Calculated properties

Calculations on Cs$_3$KCl$_4$ in Im-3m with r²SCAN (remark: doubtful: the cell and its end members may not have kept one structure) yield an energy of mixing from CsCl and KCl in the Pm-3m structure of 25.89 meV/atom. With PBE+D3(BJ), we obtain for a nanosheet of TlGaTeS in R3m (1-layer-thick film) a mean distance to the nearest neighbour of 2.604 Å, a height between the outermost atoms of 5.269 Å and a lattice constant a of 3.957 Å. With GGA-PBEsol, we obtain for B$_2$NP in P3m1 a lattice constant a of 2.876 Å, a lattice constant c of 4.853 Å, a density of 3.181 g/cm³, a mean distance to the nearest neighbour of 1.689 Å and a shortest distance between two atoms of 1.591 Å. With HSE06@PBE, we obtain for the (001) surface of CaMoO4 in I41/a (13.8 Å film) a theoretical band gap of 5.21 eV. Experiment gives bulk CaMoO4 (I41/a) a band gap of 3.87 eV (powder, optical band gap). Calculations on Ni3Sb4 in C2/m with GGA-PBE yield a density of states within about 0.4 eV of the Fermi level of 0.516 states/eV per atom. Calculations on a Se-on-N substitution (Se$_{N}$) in AlN in F-43m (1 of 27 replaced) with GGA-PBEsol (remark: doubtful: it includes the strain energy of another functional's geometry) yield a substitution energy of 5.00 eV. With r²SCAN, we obtain for a nanosheet of GaAlTe$_2$ (remark: doubtful) an ionization energy of 5.29 eV. Calculations on the (10-10) facet of wurtzite GaN in P6$_3$mc (11.0 Å thick) with HSE06@PBE yield a theoretical band gap of 2.83 eV. Measurements on bulk GaN (P63mc) find a band gap of 3.34 eV. Calculations on a sheet of Al4TeSeS2 with GGA-PBEsol (remark: doubtful) yield an electron affinity of 3.96 eV. Calculations on Hf$_3$ZrO$_8$ in Pmm2 with r²SCAN yield a theoretical widest gap near the Fermi level of 4.998 eV and a theoretical gap between filled and empty levels of 4.998 eV. Calculations on a neutral Hf monovacancy (V$_{Hf}$) in HfTiO$_4$ in Pmn2$_1$ (24 atoms/cell) with r²SCAN yield a net spin moment of the cell of 4 μB and a largest spin moment on one atom of 0.653 μB. With r²SCAN, we obtain for the (100) facet of SrCu$_2$As$_2$ in I4/mmm (6.2 Å thick) a surface energy of 0.91 J/m2.